| Compound | Symmetry | Case | Functional | Remark | Formation energy from the elements [eV atom⁻¹] | experiment |
|---|---|---|---|---|---|---|
| Ca2Cd2O3S | P4/mmm | - | PBEsol | - | -1.72 | - |
| In2GaAlO4 | P-3m1 | - | r2SCAN | - | -2.00 | - |
| O6PbSnSr2 | No. 123 | - | optB88-vdW | doubtful: it includes the strain energy of another functional's geometry | -2.18 | - |
| ordered Sn0.5Ge0.5Bi2Te4 | No. 12 | - | MACE-MPA-0 (machine-learned potential) | - | -0.09 | - |
| Ag2NiSn | No. 225 | - | LDA | - | 0.13 | - |
| β-silicon nitride | - | - | PBEsol | - | -1.36 | formation enthalpy -828 kJ/mol (powder, 298.15 K, fluorine combustion calorimetry) |
| W4S3Se5 | Cm | Cm order with 40% unlike pairs | PBE | doubtful: it includes the strain energy of another functional's geometry | -0.65 | - |
| Mg2GeZnO4 | P4mm | - | PBE | - | -1.83 | - |
| V4N | Pm-3m | - | PBEsol | - | -0.52 | - |
| AuSbSn2O6 | Pmm2 | - | WC | doubtful: it includes the strain energy of another functional's geometry | -0.99 | - |
| VSe | P63/mmc | - | PBE | not the ground state; doubtful | -0.50 | - |
| MoTaTe4 | P-6m2 | - | PBE | doubtful: it includes the strain energy of another functional's geometry | -0.30 | - |
| Ga4Al2P3Sb3 | Pmm2 | - | MACE-MPA-0+D3(BJ) (machine-learned potential) | - | -0.23 | - |
| ordered PbZr0.5Hf0.5O3 | No. 225 | - | RPBE | doubtful: it includes the strain energy of another functional's geometry | -2.27 | - |
| TiTaGe2Si2 | C2 | - | PBEsol | - | -0.50 | - |
| AgAl2Co | No. 123 | - | PET-OMat-S (machine-learned potential) | - | -0.33 | - |
| ordered Ga0.75Al0.25As0.25P0.5Sb0.25 | No. 38 | - | PET-OMat-S (machine-learned potential) | - | -0.34 | - |
| Pd4Se5Te5Zr | No. 156 | - | rev-vdW-DF2 | - | -0.41 | - |
| YZrNO2 | Pmma | - | PBE | doubtful: it includes the strain energy of another functional's geometry | -2.63 | - |
| MgGeN2 | R3m | - | PET-OMAD-S (machine-learned potential) | - | -0.49 | - |
| Ge3NiPt7Si5 | No. 6 | - | MACE-MPA-0 (machine-learned potential) | - | -0.59 | - |
| Ge3S2Se | No. 164 | - | PBE | - | -0.28 | - |
| zircon-type cerium orthovanadate | - | - | r2SCAN | doubtful: it includes the strain energy of another functional's geometry | -3.27 | - |
| ordered Zr1.5Ti0.5O3S | No. 6 | - | rSCAN | doubtful: it includes the strain energy of another functional's geometry | -3.08 | - |
| Au2S4SnTl2 | No. 72 | - | PBEsol | - | -0.24 | - |
| LuPO4 (lutetium orthophosphate) | No. 14 | - | MACE-MPA-0 (machine-learned potential) | - | -3.16 | LuPO4 (I41/amd): formation enthalpy -1956 kJ/mol (powder, 298.15 K, oxide-melt solution calorimetry) |
| Ge2Al2S5 | P-3m1 | - | r2SCAN+rVV10 | doubtful: it includes the strain energy of another functional's geometry | -0.75 | - |
| GeSiSn | No. 74 | - | WC | doubtful: it includes the strain energy of another functional's geometry | 0.11 | - |
| Cd3In2O8Sn | No. 8 | - | PBEsol | - | -1.36 | - |
| Al2MoTi | No. 123 | - | r2SCAN+rVV10 | - | -0.25 | - |
| SrTiO3 (strontium titanium oxide) | No. 99 | - | PBEsol | - | -3.28 | SrTiO3 (Pm-3m): formation enthalpy -1672.4 kJ/mol (298 K) |
| O2TeW | No. 123 | - | PW91 | doubtful: it includes the strain energy of another functional's geometry | -1.38 | - |